Q: What does GGA-PBE give for the (110) surface of Fe3Co2Ni (space group P4/mmm) (6.1 Å film)?
A: The net moment is 2.2 μB/atom.

Q: What does r2SCAN meta-GGA give for the zinc-blende aluminium nitride(110) surface (13.9 Å slab)?
A: The ionization energy is 5.8 eV.
When AlN (P63mc) is measured, the ionisation energy is 9.5 eV (air-exposed epitaxial film, unchanged after sputter and anneal, synchrotron ARUPS).

Q: What does GGA-PBE give for the MoVH(010) surface (space group No. 8) (6.3 Å slab)?
A: The density of states within about 0.2 eV of the Fermi level is 0.716 states/eV per atom.

Q: What does PBE0@PBE give for the (111) surface of Cs2TeI6 (space group Fm-3m) (6.7 Å film)?
A: The calculated band gap is 3.0 eV.
Measurements on bulk Cs2TeI6 (Fm-3m) find an optical gap of 1.59 eV (UV-vis reflectance).

Task: estimate the GGA-PBEsol result for the 2H-gallium(III) phosphide(11-20) surface (3.8 Å slab).
Answer: ionization energy 5.8 eV
In the lab, GaP (F-43m) shows an ionisation energy of 5.86 eV.

Q: What does MACE-MPA-0 (machine-learned potential) give for the B2 ScMg(110) surface (space group No. 221) (12.6 Å slab)?
A: The surface energy is 1.0 J/m2.

Q: What does PET-OMAD-S (machine-learned potential) give for the MgGaAlO4(11-20) surface (space group No. 160) (7.9 Å slab)?
A: The surface energy is 1.0 J/m2.

Task: estimate the GGA-PBE result for the CrWSi4(010) surface (space group No. 12) (9.4 Å slab) (remark: doubtful).
Answer: calculated band gap 0.0 eV

Task: estimate the GGA-PBEsol result for a neutral Ga-on-Sb antisite (next to 3 Al and 1 Ga) in GaAlSb2 (space group P3m1) (36-atom cell).
Answer: mean outward shift of the defect site's first shell of neighbours -0.159 Å and largest shift of a host atom 0.209 Å

Task: estimate the GGA-PBEsol result for Cd substituting for Pd (11-fold site) in Pt3Pd3GeSi2 (space group Amm2) (11.1% Cd).
Answer: lattice constant a 3.463 Å, lattice constant b 11.44 Å, lattice constant c 6.644 Å, mean distance from the doped site to its 11 nearest neighbours 2.823 Å and change in volume per atom 1.187 %

Task: estimate the GGA-PBEsol result for the NbTi2CN2(001) surface (space group No. 71) (18.3 Å slab).
Answer: work function 3.3 eV

Task: estimate the GGA-PBE result for an iron dopant on an aluminum site in GaAlP2 (space group No. 115) (25% Fe-doped).
Answer: net spin moment of the cell 1.096 μB and largest spin moment on one atom 0.933 μB

Task: estimate the DFT-LDA result for a silicon dopant on an antimony site (site 2 of 2) in In4NSb3 (space group No. 38) (16.7% Si-doped).
Answer: density of states within about 0.4 eV of the Fermi level 0.350 states/eV per atom

Task: estimate the PET-OMat-S (machine-learned potential) result for AlInPSb (space group No. 6).
Answer: shear modulus (Hill average) 28.17 GPa and Young's modulus (Hill average) 71.70 GPa

Q: What does LDA (VWN) give for the InCuAu(001) surface (space group No. 63) (11.3 Å slab)?
A: The density of states within about 0.2 eV of the Fermi level is 0.372 states/eV per atom.

Q: What does MACE-MPA-0 (machine-learned potential) give for a neutral oxygen vacancy (site 4 of 5) in SnTiPb2O6 (space group No. 25) (30 atoms per supercell, pure elements as reference)?
A: The defect formation energy is 3.1 eV.